First-principles data

Formula & Space group & System & lab value & Method & Result \\
\hline
HfTi3O8 & Immm & +0.8% uniaxial strain along [100] & - & DFT-r2SCAN & direction-averaged hole mass m$_h$ (harmonic mean) 2.135 m_e; E$_{strained}$ − E$_{unstrained}$ 0.864 meV/atom; σ (uniaxial, tension positive) 3.149 GPa \\
Mg$_8$TiSi$_3$S$_{16}$ & Pm & - & - & WC & calculated E$_g$ 1.96 eV \\
NbMo & Cmmm & - & - & DFT (LDA) & ΔE$_f$ -0.09 eV/atom \\
C$_{12}$H$_6$N$_2$O$_2$S$_2$ & P2$_1$/c & at p = 2 GPa & - & GW (G0W0 from r²SCAN) & calculated E$_g$ 2.27 eV \\
SrMnHgGa$_2$ & P4/mmm & - & - & rSCAN & calculated E$_g$ 0.00 eV \\
LaCuGa$_3$ & I4mm & uniaxial strain ∥ [110]: -1% & unstrained LaCuGa3 (I4mm): a = 4.284, c = 10.448 Å (293 K, diffraction) & DFT-r2SCAN & a 4.263 Å; cell length c 10.44 Å; crystal density 7.205 g/cm3; mean nearest-neighbour distance 2.580 Å; minimum first-shell distance around Ga 2.415 Å; longest Ga–X distance (X = first-shell neighbor) 2.662 Å \\
rock-salt InN & Fm-3m & -2.4% biaxial strain in the (001) plane, other dimensions held & - & DFT-PBEsol & lowest Γ-point phonon frequency excluding acoustic modes (imaginary reported as negative) 257.1 1/cm \\
Li$_3$PdGa$_3$Sn$_2$ & P-62m & - & - & PET-MAD-S 1.6 (machine-learned potential) & ΔE$_f$ -0.38 eV/atom \\